- orthorhombic LuCu6Al6 in Immm, (001) biaxial strain, ε = +0.8%: PBE theoretical band gap Eg 0.00 eV
- hexagonal InS in P63/mmc: rev-vdW-DF2 theoretical band gap Eg 0.67 eV; vs measured: InS (Pnnm): band gap = 1.9 eV (single crystal, 300 K, optical measurements)